compound  symmetry  system  method  remark  magnetization M [μB/atom]  observed
L10 NiFe  P4/mmm  -  LDA  -  1.50  Fe0.5Ni0.5 (alloy, Fm-3m): saturation moment per atom 1.56 μB (single crystal, 300 K, disordered, volume magnetization)
B2 CoFe  Pm-3m  (110) surface, 9.9 Å film  r2SCAN  -  2.36  -
NbMn  -  (010) film, about 11 Å thick ({110} on the underlying cubic axes), with Fe for the outermost Mn  RPBE  -  0.43  -
Fe2Si  I4/mmm  (001) surface, 17.6 Å film  r2SCAN  -  1.27  -
NaCoOTe  R3m  -  PBEsol  -  0.48  -
Mn3TiNb2P6  P-31m  -  PBE  -  0.54  -
CoAl2  P-3m1  (11-20) surface, 6.9 Å film  LDA  -  0.22  -
awaruite (Ni3Fe)  -  -  BLYP  -  1.20  saturation moment per atom 1.2 μB (Cu3Au type, ordered, approximate)
FeCoNi2(110) surface  Pmmm  4.0 Å slab  LDA  -  1.40  -
Ti2CrN3(001) surface  Immm  4.4 Å slab  PBEsol  -  0.38  -
Na2NiGaF7  Imma  -  HSE06  not the ground state  0.18  -
Mn3As2  C2/m  -  PBEsol  -  1.13  net moment 0.198 μB/atom (in a field of 10 kOe, at a low temperature, by magnetometry, on a powder)
TiAuCu2  P4/mmm  -  PBE  -  0.12  -
MnTe2  Pa-3  (001) surface, 9.6 Å film  PBE  -  1.14  -
Mn3Sn(0001) surface  P6_3/mmc  6.5 Å slab  PBE  doubtful  1.61  -
Ti3CuAl2(001) surface  P2/m  13.6 Å slab  PBE  -  0.21  -